Computed values

Compound, Symmetry, Case, Method, Remark, Result, measured
Sr3MnGe2O9, C2/c, -, PBE+U, -, "unit-cell parameter a 12.94 Å; lattice constant b 7.363 Å; c lattice constant 11.25 Å; ∠(a, c) of the conventional cell 112.0 °", -
anti-PbCl2-type Rb2S, -, -, SevenNet-l3i5+D3(BJ) (machine-learned potential), -, E_form -1.13 eV atom⁻¹, "Rb2S (cubic, Fm-3m): formation enthalpy -361.1 kJ/mol, or -1.248 eV/atom (298 K)"
YTaO4, Pmn21, -, PBE, -, calculated E_gap 4.45 eV, "YTaO4 (phase not stated): optical gap 5.1 eV (undoped, absorption and luminescence spectra)"
MgIn2Se4, -, 2D sheet, WC, -, IP 5.26 eV, -
MnFeNi6, P4/mmm, +1.5% biaxial strain in the (001) plane, PBE, -, magnetic moment 1.24 μB/atom, -
InGe2SbS5, -, "2D sheet, +3.6% biaxial strain in its plane", PBE, -, E(ε) − E(0) 20.03 meV atom⁻¹; average in-plane stress (tensile positive) 5.756 N/m, -
Co3Pd3In2Bi2, No. 25, on the lattice of Co3Ag3In2Bi2, PBEsol, -, mean NN distance 2.562 Å; Pd-site bond length averaged over the 11 nearest neighbours 2.913 Å, -
GaAlSb2, P3m1, -, PBE+D3, without LO-TO splitting, highest Γ-point phonon frequency 313 cm⁻¹, -
rhombohedral LaGaO3, No. 167, -0.75% biaxial strain in the (0001) plane, PBEsol, -, V/N 11.6 A^3/atom, unstrained LaGaO3 (R-3c): volume 11.91 Å³/atom (diffraction)
Ga3PAs2, No. 186, "+1.6% biaxial strain in the (10-10) plane, other dimensions held", PBE, -, calculated minimum direct band gap 0.182 eV, -
TaPtSe4, No. 10, -, r2SCAN, -, density of electronic states g(E) within roughly 0.2 eV on either side of the Fermi level 0.511 states/eV per atom, -
W3MoS4Se4, No. 156, "-3% biaxial strain in the (0001) plane, other dimensions held", PET-OMat-S+D3(BJ) (machine-learned potential), -, E(ε) − E(0) 28.17 meV atom⁻¹; avg. in-plane stress (+ = tension) -8.592 GPa, -
CdSnO3, No. 155, at 5 GPa, PBE, -, average electron effective mass 0.13 m₀, -
GaAl2PAs2, No. 119, -, PBE+D3, -, E_form -0.50 eV atom⁻¹, -
InGaS3, No. 161, +3% biaxial strain in the (0001) plane, SevenNet-l3i5+D3(BJ) (machine-learned potential), without LO-TO splitting, highest Γ-point phonon frequency 322 cm⁻¹, -
Ba2Bi2O2Se3, No. 12, -1.5% uniaxial strain along [010], PET-MAD-S 1.6 (machine-learned potential), -, V/N 26.8 A^3/atom, "unstrained Ba2Bi2O2Se3 (P21/c): volume 26.45 Å³/atom (295 K, diffraction)"
CuAgCr2Ti2S8, No. 44, -, PBEsol, -, magnetic moment 0.43 μB/atom, -
ZrTi7N4, No. 38, -1% uniaxial strain along [001], PBE, -, unit-cell parameter a 6.158 Å; lattice constant b 7.025 Å; c lattice constant 7.109 Å; D_calc 5.209 g/cm³; mean NN distance 2.074 Å; d_min(Ti–first shell) 2.029 Å, -
rocksalt SiC, -, -, LDA, -, E_form 0.39 eV atom⁻¹, "SiC (phase not stated): formation enthalpy -66.2 kJ/mol, or -0.343 eV/atom (298 K)"
InAlPSb, No. 160, -, PBE, -, V/N 28.0 A^3/atom, -
GaLuO3, R-3, -, r2SCAN+D4, -, Voigt–Reuss–Hill shear modulus 71.91 GPa; aggregate Young's modulus Y (VRH) 192.1 GPa; elastic stiffness coefficient c11 324.6 GPa; elastic stiffness coefficient c12 172.9 GPa; elastic stiffness coefficient c13 122.9 GPa, -
gamma-Si3N4, No. 227, -, r2SCAN, -, calculated E_gap 3.96 eV, "band gap 4.85 eV (powder, soft X-ray emission and absorption)"
GaAl2As3, No. 156, on the lattice of GaAl2P3, SevenNet-0 (machine-learned potential), -, compression modulus 104 GPa, -
AlBAs2, No. 187, -, PBE+D3, -, density of electronic states g(E) within roughly 0.2 eV on either side of the Fermi level 0.068 states/eV per atom, -